Computed values

rev-vdW-DF2 run on PdZr [P4/nmm, #129], same cell size and shape as NbPd finished: mean density of states in a window of roughly ±0.2 eV centred on E_F = 0.781 states/eV per atom
GGA-PBEsol run on Al3RuNb2 [P6_3/mmc, #194] finished: elastic stiffness coefficient c33 = 280.2 GPa, elastic stiffness coefficient c44 = 107.8 GPa, ν_H = 0.274, longitudinal sound speed in the polycrystalline material = 6.752 km/s, isotropic aggregate V_S = 3.769 km/s, Θ_D (elastic) = 503.8 K
PBEsol+SOC run on Ru2Ge [P6_3/mmc, #194] finished: mean density of states in a window of roughly ±0.2 eV centred on E_F = 1.335 states/eV per atom, largest local spin magnetic moment μ_spin = 0.655 Bohr magnetons, maximum absolute site-resolved orbital moment m_orb = 0.066 Bohr magnetons
r²SCAN run on FeZr2As2 [P6_3/mmc, #194] finished: mean atomic volume = 17.3 Å^3/atom
PET-OMat-S (machine-learned potential) run on AuPd2CuSn2 [P3m1], +0.5% uniaxial strain along [1-100] finished: mean atomic volume = 17.6 Å^3/atom
HSE06 run on Ga2ZnS2TeSe [P1, #1], under uniaxial strain of +1.6% in the [001] direction, other dimensions fixed finished: lowest photon energy hν with α ≥ 10 μm⁻¹ = 3.312 eV, reflectance (589 nm) = 20.47 %, real refractive index (589 nm) = 2.652, 589 nm extinction coefficient = 0.000, real refractive index (193 nm) = 2.564, 193 nm extinction coefficient = 1.890
Stillinger-Weber (force field) run on Zn3Cd4S6Se [R3m, #160] finished: lowest Γ-point phonon frequency excluding acoustic modes (imaginary reported as negative) = 35.14 cm^-1
LDA (VWN) run on Pt5RhMg6 [Cmmm, #65], -3% axial strain in the [010] direction finished: computed VBM–CBM gap = 0.00 eV
r2SCAN+D3(BJ) run on In2GaTeSe2 [Cm], -1% uniaxial strain along [100] finished: E_strain = 0.612 meV per atom, uniaxial stress σ (positive in tension) = -0.624 GPa
r2SCAN+rVV10 run on AlNiCl6 [C2/m, #12] finished: crystallographic density D_x = 2.914 g/cm³, ⟨d_NN⟩ = 2.258 Å, lattice parameter a = 11.70 Å, b = 10.28 Å, lattice parameter c = 5.783 Å, β (conventional cell) = 102.1 °
GGA-PBEsol run on PdSrP2O6 [R3, #146] finished: lowest Γ-point phonon frequency excluding acoustic modes (imaginary reported as negative) = 46.02 cm^-1
SevenNet-l3i5 (machine-learned potential) run on NiCoCeAs2 [P4/nmm, #129] finished: E_form = -0.83 eV/atom
GGA-PBEsol run on NbTlNa2O4 [I-42m, #121] finished: mean atomic volume = 16.3 Å^3/atom
TM run on In2Pd [I4/mcm, #140] finished: mean atomic volume = 20.0 Å^3/atom
GGA-PBEsol run on Ni2Au3Ca [P6/mmm, #191] finished: mean density of states in a window of roughly ±0.2 eV centred on E_F = 0.614 states/eV per atom, spin polarisation in the vicinity of the Fermi level = -17.48 %, Voigt–Reuss–Hill shear modulus = 53.40 GPa, E_VRH = 141.1 GPa, elastic stiffness coefficient c11 = 190.0 GPa, elastic stiffness coefficient c12 = 97.46 GPa
r2SCAN+D3(BJ) run on CH4N2O [P-42_1m, #113], P = 3 GPa finished: lattice parameter a = 5.216 Å, lattice parameter c = 4.598 Å, crystallographic density D_x = 1.595 g/cm³, ⟨d_NN⟩ = 1.075 Å [experiment: CH4N2O (P-421m) at ambient pressure: a = 5.57, c = 4.688 Å (60 K, diffraction)]